WC run on Sr2Hg4CdIn (space group R-3m) finished: mean density of states in a window of roughly ±0.2 eV centred on E_F = 0.432 states/eV per atom
r²SCAN run on TiHfCN (space group P4/mmm), -2.4% biaxial strain in the (100) plane finished: mean density of states in a window of roughly ±0.2 eV centred on E_F = 0.279 states/eV per atom, mean magnitude of the group velocity on the Fermi surface = 7.011 10⁵ m/s, E_strain = 25.97 meV atom⁻¹, mean in-plane stress (negative in compression) = -16.20 GPa
optB86b-vdW run on Sn2SbBr (space group Amm2), at a pressure of 1.5 GPa finished: mean density of states in a window of roughly ±0.2 eV centred on E_F = 0.320 states/eV per atom, mean magnitude of the group velocity on the Fermi surface = 5.601 10⁵ m/s
PBE run on MoFe2Al (space group Fm-3m) (remark: not the ground state) finished: mean density of states in a window of roughly ±0.2 eV centred on E_F = 0.898 states/eV per atom, mean magnitude of the group velocity on the Fermi surface = 1.792 10⁵ m/s, degree of spin polarisation around E_F = 85.05 %, largest local spin magnetic moment μ_spin = 0.479 μB
r²SCAN+rVV10 run on CoFePtNi (space group Pmmm) finished: mean density of states in a window of roughly ±0.2 eV centred on E_F = 0.497 states/eV per atom, mean magnitude of the group velocity on the Fermi surface = 4.364 10⁵ m/s, degree of spin polarisation around E_F = -38.82 %, largest local spin magnetic moment μ_spin = 3.183 μB
LDA (VWN) run on AgCuRu (space group P3m1) finished: mean density of states in a window of roughly ±0.2 eV centred on E_F = 0.929 states/eV per atom, mean magnitude of the group velocity on the Fermi surface = 3.783 10⁵ m/s
PBEsol run on RuNiSi4 (space group P4/mmm) finished: mean density of states in a window of roughly ±0.2 eV centred on E_F = 0.340 states/eV per atom, polycrystalline shear modulus in the Voigt-Reuss-Hill approximation = 46.51 GPa, aggregate Young's modulus Y (VRH) = 127.8 GPa, elastic stiffness c11 = 215.6 GPa, elastic stiffness c12 = 127.9 GPa, elastic stiffness c13 = 156.4 GPa
RPBE run on Ag (metallic silver) finished: mean density of states in a window of roughly ±0.2 eV centred on E_F = 0.278 states/eV per atom, mean magnitude of the group velocity on the Fermi surface = 14.05 10⁵ m/s, polycrystalline shear modulus in the Voigt-Reuss-Hill approximation = 20.67 GPa, aggregate Young's modulus Y (VRH) = 56.49 GPa, elastic stiffness c11 = 81.39 GPa, elastic stiffness c12 = 65.28 GPa; vs experimental value: shear modulus 30.3 GPa (fcc), Young's modulus 83 GPa (fcc), C11 124 GPa (single crystal, 300 K), C12 93.4 GPa (A1, single crystal, 298 K, adiabatic)
PBEsol run on MgZn5P (space group P4/mmm) finished: mean density of states in a window of roughly ±0.2 eV centred on E_F = 0.268 states/eV per atom
r²SCAN run on hcp cobalt metal, under biaxial strain of +1.6% in the (0001) plane finished: mean density of states in a window of roughly ±0.2 eV centred on E_F = 0.778 states/eV per atom, mean magnitude of the group velocity on the Fermi surface = 3.565 10⁵ m/s, degree of spin polarisation around E_F = -67.05 %, largest local spin magnetic moment μ_spin = 1.902 μB, mean in-plane stress (negative in compression) = 7.319 GPa; vs experimental value: unstrained Co (P63/mmc): ordered moment 1.71 μB (powder, for Co)
PBE run on PbCuTe2 (space group P4/mmm) finished: mean density of states in a window of roughly ±0.2 eV centred on E_F = 0.685 states/eV per atom
WC run on MnFe2 (space group P-3m1), under biaxial strain of -1.5% in the (0001) plane finished: mean density of states in a window of roughly ±0.2 eV centred on E_F = 1.301 states/eV per atom, mean magnitude of the group velocity on the Fermi surface = 2.681 10⁵ m/s, degree of spin polarisation around E_F = 51.46 %, largest local spin magnetic moment μ_spin = 2.028 μB